{"formula": "Mo3Al8", "sg": "C2/m", "case": "Au substituting for Mo (11-fold site), 16.7% Au", "xc": "r2SCAN", "N(E) within ~0.4 eV of E_F [states/eV per atom]": 0.286}
{"formula": "orthorhombic copper germanate", "xc": "PBEsol+D3(BJ)", "remark": "not the ground state; doubtful", "maximum local spin moment [μB]": 0.594}
{"formula": "Ta4GaAlC2", "sg": "P-6m2", "case": "(11-20) slab, 4.6-Å-thick slab", "xc": "r²SCAN+D3(BJ)-ATM", "WF [eV]": 3.79}
{"formula": "Ca2AlNbO6", "sg": "P21/c", "xc": "HSE06", "lattice parameter a [Å]": 5.354, "unit-cell parameter b [Å]": 5.416, "lattice constant c [Å]": 9.287, "ρ [g/cm^3]": 4.462, "average distance from each atom to its closest neighbor [Å]": 2.007, "angle β between the conventional lattice vectors a and c [°]": 125.1, "observed": "a = 5.374, b = 5.414 Å (X-ray powder diffraction, on the paper's own axes)"}
{"formula": "actinium oxychloride", "sg": "P4/nmm", "case": "neutral Cl vacancy, pure-element reservoirs, 24-atom supercell", "xc": "HSE06", "remark": "doubtful: it includes the strain energy of another functional's geometry", "defect formation enthalpy ΔH_f [eV]": 4.49}
{"formula": "C40 CrSi2", "sg": "P6222", "case": "W substituting for Cr, 1 in 9", "xc": "SevenNet-0 (machine-learned potential)", "substitution energy [eV]": 0.22}
{"formula": "TaNb2Si2", "sg": "P4/mbm", "case": "neutral Si vacancy, 30-atom cell", "xc": "r2SCAN", "N(E) within ~0.4 eV of E_F [states/eV per atom]": 0.441}
{"formula": "MoPt6Ni5", "sg": "Immm", "xc": "PET-OMat-S (machine-learned potential)", "atomic volume [Å3/atom]": 13.6}
{"formula": "Mg2SeTe", "sg": "R-3m", "case": "(11-20) slab, 8.0-Å-thick slab", "xc": "HISS", "IP [eV]": 5.71}
{"formula": "orthorhombic zinc silicon nitride", "case": "B at the Zn position, on 1 of 8 sublattice sites", "xc": "HSE06", "calculated largest energy gap near the Fermi level [eV]": 3.460, "calculated HOMO-LUMO gap [eV]": 0.759, "net spin magnetisation per cell [μB]": 1, "maximum local spin moment [μB]": 0.084}
{"formula": "2H-silver", "xc": "vdW-DF2", "N(E) within ~0.4 eV of E_F [states/eV per atom]": 0.278}
{"formula": "NiCuSn2", "sg": "P-3m1", "case": "In at the Sn position, on 1 of 18 sublattice sites", "xc": "PBEsol", "substitution energy [eV]": 0.29}